{"compound": "InVO4", "space_group": "I4_1/a", "system": "under uniaxial strain of +0.75% in the [110] direction", "observed": "unstrained InVO4 (Cmcm): volume 13.53 Å³/atom (diffraction)", "method": "DFT (PBEsol)", "volume [Å³/atom]": 11}
{"compound": "half-Heusler ZrPdSn", "system": "+1.5% (111) biaxial strain", "method": "HSE06 hybrid DFT", "computed smallest direct gap [eV]": 1.320}
{"compound": "TaCrH", "space_group": "Amm2", "method": "MACE-MPA-0 (machine-learned potential)", "formation energy [eV/atom]": 0.0}
{"compound": "K2TaNbS6", "space_group": "P4/mmm", "method": "SevenNet-0 (machine-learned potential)", "bulk modulus [GPa]": 67}
{"compound": "ScGaO3", "space_group": "P63/mmc", "system": "-2.4% biaxial strain in the (11-20) plane", "method": "PET-OMat-S (machine-learned potential)", "energy relative to the unstrained cell [meV/atom]": 11.04, "mean in-plane stress, positive in tension [GPa]": -6.374}
{"compound": "Na3LiNb4O12", "space_group": "C2", "system": "-1.5% biaxial strain in the (001) plane", "method": "DFT (PBEsol)", "remark": "doubtful", "mean electron effective mass [m_e]": 3.20}
{"compound": "Sn2CSiO8", "space_group": "Cmmm", "method": "DFT (PBE)", "remark": "doubtful: the gap is so narrow that the bands may be inverted", "mean electron effective mass [m_e]": 0.25}
{"compound": "ordered Hf0.8Zr0.2N", "space_group": "I4/mmm", "method": "PET-MAD-S 1.6 (machine-learned potential)", "volume [Å³/atom]": 12}